Calculated properties

Within WC, V12AlSn3 in Pmmm (remark: doubtful) is found to have a density of states within about 0.4 eV of the Fermi level of 1.270 states/eV per atom.
Within WC, NbWCN in P3m1, No. 156 ((0001)-plane biaxial strain: +2.4%, cell clamped out of plane) is found to have a density of states within about 0.4 eV of the Fermi level of 0.419 states/eV per atom.
TiTaNbN3 in Pmm2, No. 25 was studied in PW91, where its density of states within about 0.4 eV of the Fermi level equals 0.432 states/eV per atom.
Sr3Hf2TaO9 in P4/mmm, No. 123 was studied in SCAN, where its density of states within about 0.4 eV of the Fermi level equals 0.145 states/eV per atom.
V2GaO4 in Fd-3m, No. 227 ((110)-plane biaxial strain: +2%, cell clamped out of plane) was studied in AM05, where its density of states within about 0.4 eV of the Fermi level equals 0.701 states/eV per atom.
Ge6O in P-31c, No. 163 was studied in WC, where its density of states within about 0.4 eV of the Fermi level equals 0.417 states/eV per atom.
W3Hf2Si10 in C2/m, No. 12 (at the lattice parameters of W3Mo2Si10) was studied in DFT (r2SCAN), where its density of states within about 0.4 eV of the Fermi level equals 0.234 states/eV per atom.
Within DFT-PBEsol, ordered Fe3AlSn0.5Si1.5 in P3m1, No. 156 is found to have a density of states within about 0.4 eV of the Fermi level of 0.654 states/eV per atom, a spin polarisation near the Fermi level of -56.62 % and a largest spin moment on one atom of 1.452 μB.
RhMnS4 in P21/c was studied in SCAN (remark: doubtful), where its density of states within about 0.4 eV of the Fermi level equals 0.103 states/eV per atom.
ordered TaWSe2.5Te1.5 in P3m1, No. 156 (under biaxial strain of -1.5% in the (0001) plane) was studied in DFT-PBEsol (remark: doubtful: the average over energy may be far from the value at the Fermi level itself, and can even change the other way), where its density of states within about 0.4 eV of the Fermi level equals 0.441 states/eV per atom.
Within DFT-PBEsol, Ir2RuCuAl8 in Cmmm, No. 65 is found to have a density of states within about 0.4 eV of the Fermi level of 0.425 states/eV per atom.
GeSi7C7Sn in P3m1, No. 156 (+0.5% [0001] uniaxial strain) was studied in DFT (LDA), where its density of states within about 0.4 eV of the Fermi level equals 0.143 states/eV per atom, its energy relative to the unstrained cell equals 0.380 meV/atom and its uniaxial stress, positive in tension equals 2.145 GPa.
As measured, unstrained FeI2 (P-3m1) has an ordered moment of 3.7 μB (for Fe). Within DFT (LDA), FeI2 in P-3m1 (-4.5% biaxial strain in the (0001) plane) is found to have a density of states within about 0.4 eV of the Fermi level of 1.200 states/eV per atom and a largest spin moment on one atom of 3.200 μB.
nickelous oxide in P4/nmm, No. 129 was studied in r²SCAN+SOC, where its density of states within about 0.4 eV of the Fermi level equals 0.696 states/eV per atom.
Within DFT-PBE, Mo2RuIrO8 in Cmmm, No. 65 is found to have a density of states within about 0.4 eV of the Fermi level of 0.463 states/eV per atom.
K3NaCu4Mo4N8 in I-4m2 (at 3 GPa) was studied in DFT-PBE, where its density of states within about 0.4 eV of the Fermi level equals 0.545 states/eV per atom.
HfTi2VO8 in P-4m2, No. 115 was studied in DFT (r2SCAN), where its density of states within about 0.4 eV of the Fermi level equals 0.237 states/eV per atom, its spin polarisation near the Fermi level equals 98.77 % and its largest spin moment on one atom equals 1.039 μB.
Nb6SiC2N3 in Amm2, No. 38 (+1.6% [001] uniaxial strain) was studied in rVV10, where its density of states within about 0.4 eV of the Fermi level equals 0.517 states/eV per atom.
Eu3Pd4In4 in I-43m, No. 217 was studied in DFT-PBEsol, where its density of states within about 0.4 eV of the Fermi level equals 1.477 states/eV per atom, its spin polarisation near the Fermi level equals 64.08 % and its largest spin moment on one atom equals 6.597 μB.
SbVS4 in P-6m2, No. 187 (spin-restricted) was studied in vdW-DF-cx (remark: doubtful), where its density of states within about 0.4 eV of the Fermi level equals 0.608 states/eV per atom.
Within rVV10, Ni11Ge2Te4 in P4mm, No. 99 ((001)-plane biaxial strain: +2%, cell clamped out of plane) is found to have a density of states within about 0.4 eV of the Fermi level of 0.768 states/eV per atom, an energy relative to the unstrained cell of 5.101 meV/atom and a mean in-plane stress, positive in tension of 2.152 GPa.
Au3Ag4In5 in Cm (-2.25% biaxial strain in the (010) plane, other dimensions held) was studied in DFT (r2SCAN), where its density of states within about 0.4 eV of the Fermi level equals 0.266 states/eV per atom and its mean in-plane stress, positive in tension equals -4.818 GPa.
Pd3Ni5Si8 in Cm, No. 8 (-1.5% [001] uniaxial strain) was studied in DFT-PBEsol, where its density of states within about 0.4 eV of the Fermi level equals 0.287 states/eV per atom.
Within DFT (r2SCAN), Ru6MoSi6 in P6/mmm, No. 191 is found to have a density of states within about 0.4 eV of the Fermi level of 0.621 states/eV per atom.